Computed values

hybrid DFT (HSE06) run on Ag4SCl2 [Fd-3m] finished: calculated band-gap energy = 1.83 eV
hybrid DFT (HSE06) run on orthorhombic zinc diselenite [Pbcn] finished: calculated band-gap energy = 4.40 eV
hybrid DFT (HSE06) run on open-framework silicon (Si24) finished: calculated band-gap energy = 1.03 eV [measured: band gap = 1.29 eV (powder, optical absorption edge)]
DFT (r2SCAN) run on triclinic Ca₈Mn₁₅CoP₁₆ [P1] finished: calculated band-gap energy = 0.51 eV